Computed values

crystal & space group & system & theory & remark & result & experiment \\
\hline
Zn2BeS2Te & Imm2 & - & BEEF-vdW & - & formation energy from the elements -0.68 eV per atom & - \\
InKO2 & P-3m1 & - & DFT (PBEsol) & - & bulk modulus 92 GPa & - \\
AlVTiN & P-6m2 & - & PET-MAD-S 1.6 (machine-learned potential) & - & volume 12.3 Å³/atom & - \\
SnSi13 & R3m & - & DFT (PBEsol) & - & volume 20.9 Å³/atom & - \\
Cu2Sc3Mg & P4/mmm & - & PET-MAD-S 1.6 (machine-learned potential) & - & elastic modulus C44 45.03 GPa; polycrystalline Poisson's ratio ν (Hill average) 0.284; aggregate compressional wave velocity VP 4.969 km/s; polycrystalline shear wave velocity 2.727 km/s; elastic Debye temperature θD 338.4 K & - \\
AlLa2Si & Amm2 & - & MS0 & - & volume 27.3 Å³/atom & - \\
ringwoodite (Mg2SiO4) & - & under biaxial strain of -3.6% in the (001) plane & AM05 & - & computed energy band gap 5.34 eV & unstrained Mg2SiO4 (forsterite, Pnma): band gap 8.4 eV (single crystal) \\
Ti3NbC2N2 & Cmmm & - & r2SCAN meta-GGA & - & electrical resistivity at 300 K 23.3 uOhm cm & - \\
BeCaSbH & P3m1 & - & TASK & - & conduction-band effective mass 0.43 mₑ & - \\
Al4CdAs4S & R3m & - & DFT (PBEsol) & doubtful & lattice contribution to the c-axis thermal conductivity at 300 K 7.241 W m-1 K-1 & - \\
VAlO4 & Cmcm & - & GAM & - & computed energy band gap 3.04 eV & - \\
Sn3Ni2 & P63/mmc & - & DFT-LDA & - & computed energy band gap 0.00 eV & - \\
Zn2Mg2S3Te & Cmmm & - & HSE06 hybrid DFT & without LO-TO splitting & highest optical phonon frequency at Γ 293 cm⁻¹ & - \\
ScSbNi2O6 & R3 & - & HISS & not the ground state & largest on-site spin moment 1.768 μ_B & ordered moment 1.72 μB (for Ni, 4 K, neutron powder diffraction) \\
GaAl4Ni & P4/mmm & - & DFT (PBEsol) & - & formation energy from the elements -0.26 eV per atom & - \\
Ti3ZnGa3Ge2 & P-62m & on the lattice of Sc3ZnGa3Ge2 & OFR2 & - & electronic density of states near the Fermi level (within about 0.2 eV) 0.806 states/eV per atom & - \\
Nb11Fe & Immm & - & r2SCAN meta-GGA & without LO-TO splitting & highest optical phonon frequency at Γ 239 cm⁻¹ & - \\
Y2BC3 & Imm2 & - & MACE-MPA-0 (machine-learned potential) & doubtful: the cell and its end members may not have kept one structure & mixing energy relative to YB2 and YC2 in the P6/mmm structure 179.7 meV atom⁻¹ & - \\
Cu2NiPt & P4/mmm & - & vdW-DF3-opt1 & - & computed energy band gap 0.00 eV & - \\
Cu5AgPt2 & I4/mmm & - & DFT (PBEsol) & - & elastic modulus C33 212.1 GPa; elastic modulus C44 93.36 GPa; polycrystalline Poisson's ratio ν (Hill average) 0.358; aggregate compressional wave velocity VP 4.534 km/s; polycrystalline shear wave velocity 2.130 km/s; elastic Debye temperature θD 303.5 K & - \\
SnIrCoTi & I-4m2 & - & HISS & without LO-TO splitting & highest optical phonon frequency at Γ 285 cm⁻¹ & - \\
TiVWC3 & P-6 & - & DFT (PBEsol) & - & electronic density of states near the Fermi level (within about 0.2 eV) 1.030 states/eV per atom; DOS spin polarization near EF -0.66 %; G_VRH 132.3 GPa; isotropic Young's modulus in the Voigt–Reuss–Hill (VRH) scheme 345.4 GPa; elastic modulus C11 460.1 GPa; elastic modulus C12 196.6 GPa & - \\
BaSrF4 & R-3m & - & DFT (PBEsol) & - & elastic modulus C33 107.9 GPa; elastic modulus C44 30.65 GPa; polycrystalline Poisson's ratio ν (Hill average) 0.314; aggregate compressional wave velocity VP 4.729 km/s; polycrystalline shear wave velocity 2.464 km/s; elastic Debye temperature θD 315.6 K & - \\
GaCa3O & Pm-3m & under biaxial strain of -0.8% in the (001) plane & HSEsol & without LO-TO splitting & highest optical phonon frequency at Γ 321 cm⁻¹ & - \\